Computed values

DFT (PBEsol) run on Tl2Te (space group P-3m1), +3% biaxial strain in the (0001) plane (remark: doubtful: it relaxed to a cell whose proportions differ from the given one's by over 8%) finished: cell volume per atom = 34.0 Å³/atom; vs experimental value: unstrained Tl2Te (C2/c): volume 32.68 Å³/atom (293 K, diffraction)
r2SCAN+D3(BJ)-ATM run on BaOsF6 (space group R-3m) finished: cell volume per atom = 14.6 Å³/atom